Simulation summary

Calculations on ZrCoAl$_2$ (space group #63) with r²SCAN yield a magnetic moment per atom of 0.0 Bohr magnetons per atom. With r²SCAN, we obtain for K2Cu3CdSe4 (space group P42/mcm) a magnetic moment per atom of 0.0 Bohr magnetons per atom. Calculations on GdU$_2$O$_6$F (space group #39) with r²SCAN (remark: the magnetic order is undecided) yield a magnetic moment per atom of 0.9 Bohr magnetons per atom. With HSEsol, we obtain for BaCd$_2$As$_2$ (space group #139) a magnetic moment per atom of 0.0 Bohr magnetons per atom. With r²SCAN, we obtain for ScBeAl$_2$ (space group #63) a magnetic moment per atom of 0.0 Bohr magnetons per atom. With r²SCAN+rVV10, we obtain for Ta$_2$NSe$_2$ (space group #164) a magnetic moment per atom of 0.0 Bohr magnetons per atom. With GGA-PBE, we obtain for VBO$_3$ (space group #12) a magnetic moment per atom of 0.0 Bohr magnetons per atom. In the lab, VBO3 (R-3c) shows a saturation moment per atom of 0.362 μB (single crystal, static magnetisation). With r²SCAN, we obtain for Cu$_2$MgTiO$_4$ (space group #12) a magnetic moment per atom of 0.0 Bohr magnetons per atom. Calculations on MnOsIr$_3$ (space group #8) with r²SCAN yield a magnetic moment per atom of 0.0 Bohr magnetons per atom. With r²SCAN, we obtain for Ba$_2$SrTaO$_6$ (space group #87) a magnetic moment per atom of 0.1 Bohr magnetons per atom. Calculations on YAcO2Cl2 (space group #51) with r²SCAN yield a magnetic moment per atom of 0.0 Bohr magnetons per atom. With r²SCAN+U+rVV10, we obtain for K$_2$NiMnCl$_6$ (space group #14) a magnetic moment per atom of 0.0 Bohr magnetons per atom. With r²SCAN+rVV10, we obtain for KAg3ZrTe4 (space group P-43m) a magnetic moment per atom of 0.0 Bohr magnetons per atom. Calculations on LuHfHO$_3$ (space group #4) with GGA-PBE yield a magnetic moment per atom of 0.0 Bohr magnetons per atom. With r²SCAN, we obtain for LiClO$_4$·H$_2$O (space group #15) a magnetic moment per atom of 0.0 Bohr magnetons per atom. With r²SCAN, we obtain for RbPt$_2$HgTl (space group #47) a magnetic moment per atom of 0.0 Bohr magnetons per atom. With GGA-PBE, we obtain for AgPbF$_8$ (space group #14) a magnetic moment per atom of 0.0 Bohr magnetons per atom. With r²SCAN+U, we obtain for Na$_2$CrCl$_4$ (space group #14) a magnetic moment per atom of 0.0 Bohr magnetons per atom. With r²SCAN, we obtain for CaLu$_2$O$_4$ (space group #166) a magnetic moment per atom of 0.0 Bohr magnetons per atom. Calculations on TeSe$_2$ (space group #164) with r²SCAN+D4 yield a magnetic moment per atom of 0.0 Bohr magnetons per atom. With GGA-PBE, we obtain for RbFe$_2$Cl$_7$ (space group #4) a magnetic moment per atom of 0.0 Bohr magnetons per atom. Calculations on Ta$_2$BAs$_2$ (space group #164) with r²SCAN+rVV10 yield a magnetic moment per atom of 0.0 Bohr magnetons per atom. With r²SCAN, we obtain for Mn$_3$TeO$_6$-II a magnetic moment per atom of 0.0 Bohr magnetons per atom. Calculations on SiH$_4$ (space group #121) with r²SCAN+D4 yield a magnetic moment per atom of 0.0 Bohr magnetons per atom.